crystal & symmetry & functional & result & measured \\
\hline
PdSnTe4 & P2/m & r2SCAN+rVV10 & bulk resistivity times mean free path along the axis where the product is largest 21.7 ×10⁻¹⁶ Ω m² & - \\
Y2Ir5Zn5 & Pmmm & r2SCAN & reflectivity for light of wavelength 450 nm 54 %; reflectivity for light of wavelength 550 nm 58 %; reflectivity for light of wavelength 633 nm 62 %; reflectivity for light of wavelength 650 nm 62 % & - \\
PuMgRbSe3 & Cmcm & r2SCAN+rVV10 & electron DOS mass mde 15 m_0; conduction-band effective DOS at 300 K 1.4e+21 per cm³; CB1–CB2 separation within the CBM spin channel 0.10 eV; m*_DOS,h 27 m_0; valence band effective density of states Nv at 300 K 3.5e+21 per cm³; spacing between the uppermost valence band and the next one of like spin 0.00 eV & - \\
CuBiP2Se6 & R-3 & r2SCAN & band gap Eg neglecting spin-orbit coupling (r2SCAN) 1.25 eV & CuBiP2Se6 (P-31c): band gap = 1.2 eV (powder, 295 K, diffuse reflectance) \\
C16H24CoN6O12 & P-1 & r2SCAN+rVV10 & Curie-Weiss temperature θCW -0.12 K & - \\
Ba3YPd2O9 & P63/mmc & r2SCAN & site-resolved magnetic moment (Pd) 0.16 μ_B & - \\
Sc2Ni4ZnGe3 & P-4m2 & r2SCAN & minimum Ni–Ge interatomic distance 2.23 Å; minimum Ni–Zn interatomic distance 2.36 Å; minimum Sc–Ni interatomic distance 2.92 Å & - \\
Y2MgNi4Ga3 & P-4m2 & r2SCAN & volume per atom 16 Å³ per atom & - \\
BaFe2P2O8 & P3121 & r2SCAN+U & main component Vzz of the EFG tensor at P 0.70 ×10²¹ V/m²; asymmetry parameter η of the P EFG tensor 0.31 & - \\
ThY3Cs3Te8 & R-3m & r2SCAN+rVV10 & computed lowest direct bandgap including spin-orbit interaction 1.29 eV & - \\
Pt10Mg5Si16 & F-43m & r2SCAN & small-sphere absorption in water over the 400–700 nm range 8.5 μm²/μm³; small-sphere absorption in water over the 700–1350 nm range 3.2 μm²/μm³ & - \\
AgSrSi3 & I4mm & r2SCAN & volume per atom 20 Å³ per atom & - \\
Bi2YO4Br & P4/mmm & r2SCAN & me* in the ab plane 0.22 m_0; me* along c 0.48 m_0 & - \\
Pd2CaAsP & I4mm & r2SCAN & Ca-3d N(EF) per eV per Ca atom 0.22; Pd-4d N(EF) per eV per Pd atom 0.33; As-4s N(EF) per eV per As atom 0.044; As-4p N(EF) per eV per As atom 0.37; P-3p N(EF) per eV per P atom 0.38 & - \\
GaCuAgF6 & C2/c & r2SCAN & B/G ratio 3.11; speed of sound (longitudinal) 3.91 km s⁻¹; shear wave velocity 1.86 km s⁻¹; vm 2.09 km s⁻¹; θD 261 K; κph,min 0.75 W/m·K & - \\
Pt7Rh2La3 & R-3m & r2SCAN & compression modulus 169 GPa & - \\
Ta2Ca2O6F & Fd-3m & r2SCAN & Ca-3d N(EF) per eV per Ca atom 0.032; Ta-5d N(EF) per eV per Ta atom 0.59; O-2p N(EF) per eV per O atom 0.033; F-2p N(EF) per eV per F atom 0.004 & - \\
RhRuMnNb & F-43m & r2SCAN & volume per atom 15 Å³ per atom & - \\
AgBaF4 & Cmcm & r2SCAN & solar absorptivity of the opaque material 51 %; daylight transmission at 10 nm thickness 97 %; bandwidth of hyperbolic dispersion 0.58 eV; average imaginary part of the interband relative permittivity (800–2500 nm) 8.1 & - \\
Tl3Y2NpS6 & C2/m & r2SCAN+rVV10 & maximum local spin magnetic moment μ_spin within a sphere 3.59 μ_B & - \\
AlGaSr3Ge2 & Imm2 & r2SCAN & unscreened Drude plasma frequency ħω_p 2.37 eV; unscreened plasma energy (minimum over polarisation directions) 0.83 eV; position of the lowest plasmon resonance 0.69 eV; interband threshold energy Eib 0.72 eV; width of the transparent region above the plasmon frequency 0.03 eV; solar absorptivity of the opaque material 58 % & - \\
HgNaFrSe2 & Cmme & r2SCAN+rVV10 & Hg 5d orbital occupancy per atom 9.9; occupied Hg 5d band centre relative to the VBM -6.50 eV; Se 4p orbital occupancy per atom 5.1; occupied Se 4p band centre relative to the VBM -1.00 eV & - \\
C15H11BF2N2 & C2/c & r2SCAN+rVV10 shifted to the HSE06 gap & refractive index n for 589 nm light polarised at 16° to the c axis 1.65; n (E ∥ b, λ = 589 nm) 2.08; principal refractive index at 589 nm (28° from a) 3.34 & - \\
Mn4LaAs12 & Im-3 & r2SCAN & La-5d N(EF) per eV per La atom 0.42; La-4f N(EF) per eV per La atom 0.12; Mn-3d N(EF) per eV per Mn atom 0.66; As-4s N(EF) per eV per As atom 0.039; As-4p N(EF) per eV per As atom 0.24 & - \\